According to r²SCAN, potassium sodium bismuth bromide (KNa2BiBr6) (R3) ((0001) biaxial strain, ε = +0.8%) has an atomic volume of 34.1 Å³/atom. According to PET-OMat-S (machine-learned potential), Mg2CdZn3Te6 (P3m1) has an atomic volume of 32.3 Å³/atom. According to PBEsol, scandium yttrium gallium nitride (Sc2YGaN4) (C2/m) has an atomic volume of 11.6 Å³/atom. At the PBEsol level, Zn2SeS (P-4m2) (4/4 superlattice) shows an atomic volume of 20.7 Å³/atom. At the HSE06 level, RuIr3 intermetallic (Cmmm) shows an atomic volume of 13.8 Å³/atom. At the MACE-MPA-0 (machine-learned potential) level, NbCaNO2 (P4mm) shows an atomic volume of 13.9 Å³/atom. At the r²SCAN level, LaCuSnS3 (P21/m) (+1% biaxial strain in the (001) plane) (remark: doubtful: it relaxed to a cell whose proportions differ from the given one's by over 8%) shows an atomic volume of 24.9 Å³/atom. According to SevenNet-l3i5 (machine-learned potential), AgLaOSe (P4/nmm) has an atomic volume of 20.4 Å³/atom. At the Stillinger-Weber (force field) level, Cd4Hg2S4TeSe (P1) (+4.5% biaxial strain in the (001) plane) shows an atomic volume of 28.3 Å³/atom. At the SG4 level, Hg3Cd2STe4 (Cm) shows an atomic volume of 32.4 Å³/atom. At the PBEsol level, copper aluminum gallium telluride (Cu2AlGaTe4) (I-4) shows an atomic volume of 26.9 Å³/atom. According to rev-vdW-DF2, orthorhombic NiSi (Pnma) (under uniaxial strain of +1.5% in the [010] direction) has an atomic volume of 12.1 Å³/atom. In the lab, unstrained NiSi (Pnma) shows a volume of 12.10 Å³/atom (diffraction). According to HSE06, Rh3PtGa2 intermetallic (P2/m) ((001) biaxial strain, ε = +1%) has an atomic volume of 14.0 Å³/atom. According to PBEsol, SrTiIr intermetallic (P4/nmm) has an atomic volume of 24.3 Å³/atom. According to r2SCAN+rVV10, indium gallium arsenide (InGaAs2) (Cm) ((001) biaxial strain, ε = -0.75%) has an atomic volume of 25.0 Å³/atom. At the PBEsol level, hafnium sulfide (HfS) (P63/mmc) shows an atomic volume of 16.5 Å³/atom.